First-principles data

| compound | symmetry | theory | remark | result | experiment |
|---|---|---|---|---|---|
| CaF2-type CoSi2 | - | PBE | - | length of lattice vector a 5.360 Å | a = 5.37 Å (CaF2 type) |
| cubic Laves phase Al2La | #227 | vdW-DF-cx | - | length of lattice vector a 8.076 Å | a = 8.18 Å (C15 (Cu2Mg type), diffraction) |
| blue bronze K3Mo10O30 | - | MS2 | - | length of lattice vector a 18.578 Å; b 7.541 Å; cell parameter along the c axis 10.054 Å; lattice angle β 118.96 degrees | - |
| B5CdK3O10 | #14 | PBE+D3 | - | length of lattice vector a 7.552 Å; b 19.245 Å; cell parameter along the c axis 8.411 Å; lattice angle β 119.18 degrees | - |
| BiPS4 | Ibca | BLYP | - | length of lattice vector a 11.828 Å; b 11.102 Å; cell parameter along the c axis 21.158 Å | a = 10.601, b = 11.112, c = 19.661 Å (diffraction, on the paper's own axes) |
| spinel Ag2MoO4 | - | AM05 | - | length of lattice vector a 9.267 Å | a = 9.28 Å (H1_1 (spinel type), diffraction) |
| hcp Co | P63/mmc | vdW-DF2 | - | length of lattice vector a 2.554 Å; cell parameter along the c axis 4.122 Å | a = 2.51, c = 4.1 Å (α, hcp) |
| Ba5O15Ta4 | #164 | revTPSS | - | length of lattice vector a 5.797 Å; cell parameter along the c axis 11.828 Å | a = 5.79, c = 11.802 Å (powder XRD) |
| cubic perovskite Cl3CsSn | - | HSE06 | - | length of lattice vector a 5.599 Å | a = 5.589 Å (powder XRD) |
| CeTe3 | Cmcm | revPBE+D3 | - | length of lattice vector a 4.342 Å; b 24.597 Å; cell parameter along the c axis 4.350 Å | b = 26.02 Å (single crystal, X-ray diffraction, on the paper's own axes) |
| β-O3U | #4 | HSE06+D3 | it relaxed far from the starting structure | length of lattice vector a 4.069 Å; b 14.082 Å; cell parameter along the c axis 10.022 Å; lattice angle β 99.83 degrees | - |
| δ′-Al3Li | - | BEEF-vdW | - | length of lattice vector a 4.009 Å | a = 4.01 Å (δ' (L12)) |
| FeB-type BMn | - | BEEF-vdW | - | length of lattice vector a 5.473 Å; b 2.979 Å; cell parameter along the c axis 4.128 Å | a = 5.58, b = 2.98, c = 4.15 Å (room-temperature XRD, on the paper's own axes) |
| Ta | #229 | rev-vdW-DF2 | - | length of lattice vector a 3.297 Å | a = 3.303 Å (body-centered cubic, 293 K) |
| Heusler MnRu2Si | #225 | revPBE | - | length of lattice vector a 5.934 Å | a = 5.887 Å (powder) |
| orthorhombic Ca2Ge | - | r2SCANh | - | length of lattice vector a 7.666 Å; b 4.834 Å; cell parameter along the c axis 9.011 Å | a = 7.734, b = 4.834, c = 9.069 Å (diffraction, on the paper's own axes) |
| fluorite-type BaF2 | - | revPBE | - | length of lattice vector a 6.331 Å | a = 6.2 Å (fluorite type) |
| monoclinic NiP2 | - | LDA | - | length of lattice vector a 6.276 Å; b 5.525 Å; cell parameter along the c axis 5.535 Å; lattice angle β 119.67 degrees | a = 6.374, b = 5.616, c = 5.629 Å (single crystal, 100 K, single-crystal X-ray diffraction, on the paper's own axes) |
| DyNiSb | #216 | vdW-DF-cx | - | length of lattice vector a 6.269 Å | a = 6.308 Å (diffraction) |
| chalcopyrite AgInSe2 | #122 | r2SCAN | - | length of lattice vector a 6.156 Å; cell parameter along the c axis 11.858 Å | a = 6.092, c = 11.64 Å (chalcopyrite) |
| chalcopyrite AgAlSe2 | - | r2SCAN+rVV10 | - | length of lattice vector a 5.978 Å; cell parameter along the c axis 10.867 Å | a = 5.968 Å |
| InNaO2 | #166 | HSE06+D3 | - | length of lattice vector a 3.206 Å; cell parameter along the c axis 16.050 Å | a = 3.235, c = 16.35 Å (CsCl2I type) |
| alpha-Cd3P2 | - | BLYP | - | length of lattice vector a 9.074 Å; cell parameter along the c axis 12.841 Å | a = 8.75, c = 12.28 Å (Zn3P2 type) |
| BaIn2La2Se7 | #55 | vdW-DF3-opt2 | - | length of lattice vector a 12.098 Å; b 12.903 Å; cell parameter along the c axis 4.202 Å | - |
| CoF2 | P42/mnm | LDA | - | length of lattice vector a 4.773 Å; cell parameter along the c axis 2.789 Å | a = 4.71, c = 3.169 Å (tetragonal) |
| AuHf | #129 | PBEsol | - | length of lattice vector a 3.462 Å; cell parameter along the c axis 6.274 Å | a = 3.46 Å (TiCu type (B11)) |
| LiCrGe2O6 | P21/c | r2SCAN+D4 | - | length of lattice vector a 9.515 Å; b 8.694 Å; cell parameter along the c axis 5.315 Å; lattice angle β 103.02 degrees | a = 9.792, b = 8.715, c = 5.335 Å (monoclinic pyroxene, low-temperature, 2 K, neutron powder diffraction, on the paper's own axes) |
| CGeTi2 MAX phase | #194 | r2SCAN+D4 | - | length of lattice vector a 3.076 Å; cell parameter along the c axis 12.883 Å | a = 3.078 Å (powder) |
| rock-salt LaN | Fm-3m | B3LYP | - | length of lattice vector a 5.344 Å | a = 5.29 Å (B1) |
| Ba2GdInSe5 | #36 | r2SCAN+rVV10 | - | length of lattice vector a 4.289 Å; b 18.856 Å; cell parameter along the c axis 13.310 Å | a = 4.269, b = 18.79, c = 13.269 Å (153 K, diffraction, on the paper's own axes) |
| Ruddlesden–Popper O7Sr3Ti2 | - | AM05 | - | length of lattice vector a 3.893 Å; cell parameter along the c axis 20.254 Å | a = 3.899, c = 20.4 Å (diffraction) |
| Br8Nb3 | #166 | RPBE | it relaxed far from the starting structure | length of lattice vector a 7.265 Å; cell parameter along the c axis 49.174 Å | a = 7.08, c = 38.975 Å (diffraction) |